- Mn2FeZn (F-43m): PBEsol (remark: doubtful) elastic stiffness c44 123.6 GPa, highest spin magnetic moment among all atomic sites 2.511 μB, Hill-averaged Poisson ratio 0.338
- Bi4Pt4Ti2Hf (I-42m): BEEF-vdW computed energy band gap 0.32 eV
- Bi2Zn2RbCs (P4mm): optB88-vdW computed energy band gap 0.00 eV
- MgSnZn2Te4 (C2/m): HSE06 (remark: without LO-TO splitting) highest Γ-point phonon frequency 204 cm-1
- GaIn5P4As2 (P3m1): r²SCAN average electron effective mass 0.06 m0
- PdBa2O4 (Cmmm): PBEsol cell volume per atom 19.0 A^3/atom
- Al5P2As3 (I-4m2), +2% biaxial strain in the (110) plane: r²SCAN lattice parameter along the a axis 3.962 Å, lattice parameter c 28.51 Å, theoretical density 3.131 g cm⁻³, mean nearest-neighbour (NN) spacing 2.435 Å, shortest bond length from Al to its first coordination sphere 2.407 Å, distance from Al to its farthest first-shell neighbor 2.464 Å
- Pt3Cu2 (R-3m), at 8 GPa: r²SCAN (remark: without LO-TO splitting) highest Γ-point phonon frequency 261 cm-1
- Mg2Zn3Se5 (R3m): PBEsol elastic Debye temperature θ_D 252.3 K
- Ti4GaSn (C2/m): r²SCAN formation energy -0.37 eV per atom
- Ta3Te (Pm-3n): SevenNet-l3i5 (machine-learned potential) (remark: without LO-TO splitting) highest Γ-point phonon frequency 196 cm-1
- Al2PtIr2FeTi2 (P-4m2): HSE06 computed energy band gap 0.00 eV
- Zn2Au4HfMg (P4/mmm): MACE-MPA-0 (machine-learned potential) (remark: without LO-TO splitting) highest Γ-point phonon frequency 228 cm-1
- YLa2MgN (P4/mmm), on the lattice of MgLa2InN: SevenNet-l3i5 (machine-learned potential) (remark: without LO-TO splitting) highest Γ-point phonon frequency 403 cm-1
- PtCd2O4 (Pbam): optB86b-vdW formation energy -1.04 eV per atom
- Pd2B (C2/m): r²SCAN electronic DOS in a window of about ±0.2 eV centered on the Fermi energy 0.340 states/eV per atom
- rock-salt titanium(IV) carbide, +1.5% uniaxial strain along [001], other dimensions held: AM05 resistivity–mean free path product in the basal plane 23.46 10⁻¹⁶ Ω m², c-axis resistivity–mean free path product 23.00 10⁻¹⁶ Ω m², strain energy 3.469 meV/atom, uniaxial tensile stress (negative in compression) 7.562 GPa
- AlNi2 (P-62m): N12 cell volume per atom 11.3 A^3/atom
- BeHgS2 (Cm): HSE06 lowest zone-centre optic mode frequency (negative when imaginary) 26.80 cm-1
- TiNiCuAl (F-43m): HSE06 electronic DOS in a window of about ±0.2 eV centered on the Fermi energy 0.301 states/eV per atom, mean Fermi speed 4.687 10⁵ m/s
- titanium(II) selenide (P-6m2): LDA cell volume per atom 16.2 A^3/atom; vs expt.: TiSe (P63/mmc): volume = 17.06 Å³/atom (diffraction)
- WC-type niobium(III) nitride, +3.6% shear strain between [11-20] and [0001]: MACE-MPA-0 (machine-learned potential) (remark: without LO-TO splitting) highest Γ-point phonon frequency 560 cm-1
- Ga3InN2As2 (R3m): LDA formation energy -0.06 eV per atom
- K2GeH6 (P-3m1), on the lattice of K2SiH6: r²SCAN mean nearest-neighbour (NN) spacing 1.904 Å, average distance from the Ge site to its 6 nearest neighbors 1.681 Å
- Li3CeBi2 (P-3m1): PBEsol cell volume per atom 23.0 A^3/atom; vs expt.: volume = 23.63 Å³/atom (200 K, diffraction)
- TaHf3C4 (I4/mmm): PBEsol formation energy -0.95 eV per atom
- Ni2ZnCa2 (Immm), +1.6% biaxial strain in the (100) plane, other dimensions held: r²SCAN lowest zone-centre optic mode frequency (negative when imaginary) 82.41 cm-1
- NbWTiC3 (Amm2): MS-B86bl electronic DOS in a window of about ±0.2 eV centered on the Fermi energy 0.631 states/eV per atom
- CuW2 (P-3m1): SevenNet-0 (machine-learned potential) lowest zone-centre optic mode frequency (negative when imaginary) 71.62 cm-1
- In2AlMg (I-4m2), +3% biaxial strain in the (001) plane: PBEsol electronic DOS in a window of about ±0.2 eV centered on the Fermi energy 0.405 states/eV per atom, mean Fermi speed 12.18 10⁵ m/s, average of the two in-plane principal stresses (tension taken as positive) 0.848 GPa
- GaIn3As4 (Pmm2): HISS computed energy band gap 0.94 eV; vs expt.: In0.75Ga0.25As (alloy, F-43m): band gap = 0.57 eV (12 K, band-to-band photoluminescence peak)
- CaCd2Zn2S5 (R3m): LDA formation energy -0.98 eV per atom